Simulation summary

When CsPbBr3 (Pnma) is measured, the volume is 39.66 Å³/atom (293 K, diffraction).
Task: estimate the DFT-r2SCAN result for orthorhombic CsPbBr3 in Pnma.
Answer: volume 40.5 Å³/atom

Measurements on Fe2Mo3O8 (P63mc) find a volume of 11.16 Å³/atom (diffraction).
Q: What does vdW-DF3-opt2 give for kamiokite (Fe2Mo3O8)?
A: The volume is 10.9 Å³/atom.

In the lab, Fe2B (I4/mcm) shows a volume of 9.24 Å³/atom (diffraction).
Q: What does DFT-r2SCAN give for tetragonal Fe2B in I4/mcm?
A: The volume is 9.2 Å³/atom.

In experiments on BaZnOS (Cmcm), the volume is 19.47 Å³/atom (240 K, diffraction).
Q: What does r2SCAN+D3 give for orthorhombic barium zinc oxysulfide (BaZnOS) in Cmcm, orthorhombic?
A: The volume is 19.2 Å³/atom.

In the lab, CaGeO3 (Pnma) shows a volume of 10.32 Å³/atom (diffraction).
Task: estimate the HSEsol result for calcium metagermanate perovskite in Pnma, orthorhombic.
Answer: volume 10.1 Å³/atom

Task: estimate the rev-vdW-DF2 result for CsCl-type cobalt aluminide.
Answer: volume 11.4 Å³/atom

In the lab, CsBiGeS4 (P21/c) shows a volume of 28.72 Å³/atom (153 K, diffraction).
Task: estimate the HSE06+D3 result for CsBiGeS4 in P21/c.
Answer: volume 27.1 Å³/atom

In experiments on NaGe3P3 (Pmc21), the volume is 22.51 Å³/atom (93 K, diffraction).
Q: What does DFT-r2SCAN give for NaGe3P3 in Pmc21?
A: The volume is 22.8 Å³/atom.

In experiments on AgGaTe2 (I-42d), the volume is 29.51 Å³/atom (diffraction).
Q: What does revPBE give for chalcopyrite silver gallium telluride?
A: The volume is 32.6 Å³/atom.

Measurements on Cs2HgCl4 (Pnma) find a volume of 35.38 Å³/atom (diffraction).
Task: estimate the r2SCAN+D4 result for orthorhombic cesium tetrachloromercurate (Cs2HgCl4) in Pnma, orthorhombic.
Answer: volume 35.7 Å³/atom

When CuAs2O4 (P42/mbc) is measured, the volume is 14.65 Å³/atom (diffraction).
Q: What does AM05 give for trippkeite (copper(II) metaarsenite)?
A: The volume is 16.2 Å³/atom.

Measurements on ThSi (Pnma) find a volume of 24.08 Å³/atom (diffraction).
Task: estimate the DFT-r2SCAN result for ThSi in Pnma.
Answer: volume 24.4 Å³/atom

Measurements on BaTm2ZnO5 (Pnma) find a volume of 13.57 Å³/atom (diffraction).
Task: estimate the revPBE result for BaTm2ZnO5 in Pnma.
Answer: volume 14.0 Å³/atom

Task: estimate the DFT-HSE06 result for melilite-type Sr2CdGe2OS6.
Answer: volume 24.3 Å³/atom

Experimentally, ZnSb2O6 (P42/mnm) has a volume of 11.19 Å³/atom (diffraction).
Q: What does MS2 give for trirutile zinc antimonate?
A: The volume is 11.4 Å³/atom.

In experiments on Zn2MoO4(TeO3) (P21), the volume is 14.14 Å³/atom (293 K, diffraction).
Q: What does optB86b-vdW give for monoclinic Zn2MoO4(TeO3) in P2_1, monoclinic?
A: The volume is 14.2 Å³/atom.